Simulation summary

Crystal	Symmetry	System	Theory	Remark	Result	experiment
zinc-blende BeSe	F-43m	-	DFT-LDA	-	average ε$_∞$ 6.132; n$_{avg}$ (long-wavelength limit, mean over directions) 2.476; n$_e$ − n$_o$ 0.000	electronic permittivity 6.1
Sn$_2$Ge$_2$P$_2$IBr	-	2D form, in-plane strain: +1.5%, biaxial	PET-OMAD-S (machine-learned potential)	-	E(ε) − E(0) 2.367 meV atom⁻¹; mean in-plane 2D stress (positive = tensile) 1.092 N/m	-
MoAl	R-3m	-	MACE-MPA-0 (machine-learned potential)	-	formation enthalpy -0.01 eV atom⁻¹	-
LaYSc$_2$O$_6$	Cm	uniaxially strained by +0.75% along [100]	r²SCAN	-	hole eff. mass (directional harmonic avg.) 2.278 m_e; E(ε) − E(0) 0.214 meV atom⁻¹; σ (uniaxial, tension positive) 0.928 GPa	-
Zr$_2$NbO$_6$	Immm	-	GGA-PBEsol	-	volume 10.6 A^3/atom	-
Rb2PtS2	Immm	-1.5% biaxial strain in the (001) plane	PET-OMAD-S (machine-learned potential)	-	E(ε) − E(0) 3.735 meV atom⁻¹; average in-plane normal stress (+ tensile, − compressive) -1.570 GPa	-
Bi$_2$Te$_2$Se	-	2D form	DFT-LDA	-	theoretical VBM–CBM gap 0.78 eV	-
Al$_2$PAs	P$\bar{4}$m2	-	GGA-PBE	without LO-TO splitting	highest optical phonon frequency at Γ 403 cm⁻¹	-
TiCr$_2$NbO$_8$	Cmmm	-	r²SCAN	-	net magnetization 0.42 μ_B/atom	-
KNbO$_3$ (potassium metaniobate)	Amm2	-	MACE-MPA-0 (machine-learned potential)	-	volume 13.7 A^3/atom	volume 12.94 Å³/atom (diffraction)
NiSc	Pm$\bar{3}$m	biaxially strained by -1.5% in the (001) plane	r²SCAN	without LO-TO splitting	highest optical phonon frequency at Γ 208 cm⁻¹	-
Hf3AlC2 MAX phase	P63/mmc	-	WC	-	theoretical VBM–CBM gap 0.00 eV	-
Bi$_3$InS$_3$Se$_3$	R3m	under biaxial strain of +2% in the (001) plane, other dimensions fixed	PBE+D3(BJ)	-	average electron effective mass 0.19 m_e	-
CuInBi	I4mm	-	rev-vdW-DF2	doubtful	Fermi velocity averaged over the Fermi surface 8.516 10⁵ m/s	-
BaPbZr$_2$O$_6$	Amm2	biaxially strained by +2.4% in the (001) plane	GGA-PBEsol	-	E(ε) − E(0) 14.85 meV atom⁻¹; average in-plane normal stress (+ tensile, − compressive) 6.779 GPa	-
Y$_2$Mn$_2$O$_7$	Fd$\bar{3}$m	-	GGA-PBEsol	-	volume 10.9 A^3/atom	volume 11.03 Å³/atom (diffraction)